Simulation summary

compound	space group	case	functional	remark	result	lab value
TaAu<sub>4</sub>	I4/m, no. 87	-	HSE06	-	calculated bandgap 0.00 eV	-
LiY<sub>2</sub>C<sub>3</sub>O<sub>9</sub>F	P-6m2, no. 187	-	r²SCAN	-	ε<sub>s</sub> 13.9	-
HfMo<sub>2</sub>O	Cmmm, no. 65	-	PBEsol	-	heat of formation -0.65 eV/atom	-
ScHBr2	P63/mmc	-	HSE06+D3(BJ)	-	calculated E<sub>g</sub>^dir 3.716 eV	-
rock-salt HfN	Fm-3m	-1.2% uniaxial strain along [111]	PBEsol+SOC	-	density of states within about 0.2 eV of the Fermi energy 0.291 states/eV per atom; mean carrier speed at the Fermi energy 10.95 10⁵ m/s; strain energy per atom 1.773 meV per atom; σ (uniaxial, tension positive) -4.074 GPa	-
VP2	C2/m	-0.8% uniaxial strain along [001]	PBEsol+DMFT	-	largest local d moment surviving at long times in the paramagnet 0.090 μB; maximum short-time (τ = 0) d-shell moment 1.786 μB; effective mass enhancement 1.147	-
Pb2SnBr6	R-3m	at 1 GPa	r²SCAN+rVV10	-	lattice constant a 4.323 angstrom; lattice parameter c 54.98 angstrom; density 5.668 g/cc; ⟨d<sub>NN</sub>⟩ 3.006 angstrom; smallest first-neighbour distance of bromine 2.981 angstrom; longest Br–X distance (X = first-shell neighbor) 3.019 angstrom	-
lanthanum lutetium oxide (LaLuO<sub>3</sub>)	P-6m2, no. 187	-	SOGGA	-	C<sub>13</sub> 54.16 GPa; C<sub>33</sub> 335.2 GPa; C<sub>44</sub> 32.90 GPa; Hill-averaged Poisson ratio 0.340; longitudinal wave velocity of the polycrystalline aggregate 5.157 km s⁻¹; v<sub>t</sub> (polycrystal) 2.538 km s⁻¹	-
AuPdCuSn	I-4m2	-	HSEsol	-	density of states within about 0.2 eV of the Fermi energy 0.267 states/eV per atom; mean carrier speed at the Fermi energy 12.76 10⁵ m/s	-
Ba<sub>4</sub>S<sub>3</sub>Se	Pm-3m, no. 221	-	r²SCAN	-	heat of formation -2.42 eV/atom	-
Zn3S2Te	I-4m2	-0.5% uniaxial strain along [001]	r²SCAN	-	average transverse strain 0.166 %	-
Pb<sub>4</sub>Se<sub>3</sub>Te	Cmmm, no. 65	-	revM06	-	atomic volume 31.2 Å³/atom	-
Ta<sub>2</sub>CrCo	I4/mmm, no. 139	-	PBEsol	-	atomic volume 14.1 Å³/atom	-
KMg<sub>4</sub>PAs<sub>2</sub>	P4/mmm, no. 123	-	optPBE-vdW	-	bulk modulus B<sub>0</sub> 30 GPa	-
V<sub>2</sub>TaMoSi<sub>4</sub>	Pmm2, no. 25	-	TPSS	-	atomic volume 14.1 Å³/atom	-
TiCr2CN2	P3m1	-	HSE06	-	magnetic moment per atom 0.33 μB/atom	-
TaCuCo<sub>4</sub>	F-43m, no. 216	-	r²SCAN+rVV10	-	magnetic moment per atom 0.92 μB/atom	-
Ba3B2Ti3O12	P-62m	+1.6% biaxial strain in the (0001) plane	PBEsol	-	strain energy per atom 5.310 meV per atom; average in-plane stress (tensile positive) 4.066 GPa	-
SrCoO2	P3121	-	MACE-MPA-0 (machine-learned potential)	-	isotropic shear modulus μ (Hill approximation) 26.30 GPa; aggregate Young's modulus Y (VRH) 71.58 GPa; C<sub>11</sub> 128.8 GPa; C<sub>12</sub> 81.36 GPa; C<sub>13</sub> 62.22 GPa; C<sub>33</sub> 109.4 GPa	-
beta-cristobalite silica	I-42d, no. 122	-	PBEsol	without LO-TO splitting	highest-frequency Γ mode without LO–TO splitting 1102 cm-1	SiO2 (P42/mnm): highest zone-centre phonon = 966.2 cm⁻¹ (Raman)
CrNi<sub>3</sub>Zn<sub>2</sub>	P4/mmm, no. 123	-	LDA	-	density of states within about 0.2 eV of the Fermi energy 0.688 states/eV per atom	-
Ru<sub>2</sub>PtGa<sub>4</sub>	I4/mmm, no. 139	-	PET-OMat-S (machine-learned potential)	-	C<sub>44</sub> 66.90 GPa; Hill-averaged Poisson ratio 0.330; longitudinal wave velocity of the polycrystalline aggregate 4.703 km s⁻¹; v<sub>t</sub> (polycrystal) 2.369 km s⁻¹; Debye temperature from elastic constants 315.5 K	-
NiAu<sub>5</sub>Sn<sub>6</sub>	R-3, no. 148	-	PBEsol+DMFT	-	largest local d moment surviving at long times in the paramagnet 0.048 μB; maximum short-time (τ = 0) d-shell moment 0.944 μB; effective mass enhancement 1.046	-
delafossite PdCoO2	R-3m	-	PBEsol	-	density of states within about 0.2 eV of the Fermi energy 0.189 states/eV per atom; mean carrier speed at the Fermi energy 4.493 10⁵ m/s	-
Ti4AlSnC2	P-6m2	-	optB88-vdW	doubtful: it includes the strain energy of another functional's geometry	heat of formation -0.76 eV/atom	-
Sr2PtI	P21/m	-	HSE06	-	heat of formation -1.22 eV/atom	-
HfPt<sub>3</sub>S<sub>8</sub>	P-3m1, no. 164	+3% biaxial strain in the (0001) plane	r²SCAN+D3(BJ)	without LO-TO splitting	highest-frequency Γ mode without LO–TO splitting 336 cm-1	-
SrNb<sub>2</sub>Si<sub>2</sub>C	P4/mmm, no. 123	-	r²SCAN	-	atomic volume 18.0 Å³/atom	-
YNi<sub>2</sub>Zn<sub>3</sub>	P6/mmm, no. 191	-	PBEsol+DMFT	-	largest local d moment surviving at long times in the paramagnet 0.047 μB; maximum short-time (τ = 0) d-shell moment 0.945 μB; effective mass enhancement 1.144	-
BaSrTe<sub>2</sub>	P4/mmm, no. 123	-1% uniaxial strain along [001]	M06	-	calculated E<sub>g</sub>^dir 3.015 eV	-
Zr<sub>2</sub>CuAl<sub>2</sub>	P4/mbm, no. 127	-	PET-OMat-S (machine-learned potential)	doubtful: the cell is unstable against strain in DFT	isotropic shear modulus μ (Hill approximation) 55.17 GPa; aggregate Young's modulus Y (VRH) 141.4 GPa; C<sub>11</sub> 140.6 GPa; C<sub>12</sub> 109.0 GPa; C<sub>13</sub> 73.73 GPa; C<sub>33</sub> 174.8 GPa	-
Ir<sub>2</sub>NiGa	P4/mmm, no. 123	-	HSE06	-	bulk modulus B<sub>0</sub> 280 GPa	-